Computed values

Formula	Symmetry	Case	Method	Remark	Result	measured
Ca3IrO6	Fm-3m, No. 225	-	r²SCAN	doubtful: the run may have ended in a false, metastable or unconverged electronic or spin state	density of states within about 0.2 eV of the Fermi level 0.691 states/eV per atom; largest spin moment on one atom 0.001 μB	-
CoFePt2	P4/mmm, No. 123	-	r²SCAN	-	density of states within about 0.2 eV of the Fermi level 0.647 states/eV per atom; mean Fermi velocity 4.565 10⁵ m/s; spin polarisation near the Fermi level -55.49 %; largest spin moment on one atom 3.224 μB	-
Al2B2NiV2	Cmmm, No. 65	ε_biax = -2% in the (001) plane	PBEsol	-	density of states within about 0.2 eV of the Fermi level 0.594 states/eV per atom; energy relative to the unstrained cell 10.35 meV/atom; mean in-plane stress, positive in tension -7.968 GPa	-
YUBi2	P4/mmm	-	LDA	-	density of states within about 0.2 eV of the Fermi level 2.479 states/eV per atom; mean Fermi velocity 0.881 10⁵ m/s; spin polarisation near the Fermi level 88.64 %; largest spin moment on one atom 2.270 μB	-
In2AsSb2P5	I-4m2	on the lattice of In2AsAl2P5	r²SCAN	-	density of states within about 0.2 eV of the Fermi level 0.438 states/eV per atom	-
BaSrScTiO6	F-43m	-	r2SCAN+rVV10	-	density of states within about 0.2 eV of the Fermi level 0.598 states/eV per atom	-
CuMo2Ti3	P-3m1, No. 164	-	MVS	-	density of states within about 0.2 eV of the Fermi level 0.863 states/eV per atom	-
Al4Mo2NbPt2	C222, No. 21	at 4 gigapascals	PBEsol	-	density of states within about 0.2 eV of the Fermi level 0.791 states/eV per atom	-
Fe2P2U	P4/nmm, No. 129	ε_biax = +1% in the (001) plane	MS1	-	density of states within about 0.2 eV of the Fermi level 0.850 states/eV per atom; spin polarisation near the Fermi level 46.36 %; largest spin moment on one atom 0.318 μB	-
AlB2-type B2Cr	-	-	r²SCAN	-	density of states within about 0.2 eV of the Fermi level 0.344 states/eV per atom; mean Fermi velocity 3.787 10⁵ m/s; spin polarisation near the Fermi level 63.31 %; largest spin moment on one atom 2.070 μB	ordered moment = 0.5 μB (hexagonal C32 (AlB2-type), single crystal, for Cr, neutron scattering)
Sc2TaC2	C2/c	-1% biaxial strain in the (001) plane	r2SCAN-L	-	density of states within about 0.2 eV of the Fermi level 0.368 states/eV per atom	-
MoSiZr	P-62m, No. 189	-	PBEsol	-	density of states within about 0.2 eV of the Fermi level 1.066 states/eV per atom; shear modulus (Hill average) 91.19 GPa; Young's modulus (Hill average) 235.5 GPa; energy relative to the Pnma structure 82.78 meV/atom; Poisson's ratio (Hill average) 0.291; longitudinal speed of sound in a polycrystal 6.539 km/s	-
HfCuIn	P-62m	+1% biaxial strain in the (0001) plane	BLYP	-	density of states within about 0.2 eV of the Fermi level 0.465 states/eV per atom; energy relative to the unstrained cell 1.594 meV/atom; mean in-plane stress, positive in tension 1.132 GPa	-
CrRuTe	Cmcm, No. 63	at 4 gigapascals	r2SCAN+D3(BJ)	-	density of states within about 0.2 eV of the Fermi level 0.957 states/eV per atom	-
HfAlIr2	Fm-3m	-	AM05	-	density of states within about 0.2 eV of the Fermi level 0.888 states/eV per atom; mean Fermi velocity 3.282 10⁵ m/s	-
Cd3Se5SnZn	R3m, No. 160	-	WC	-	density of states within about 0.2 eV of the Fermi level 0.127 states/eV per atom	-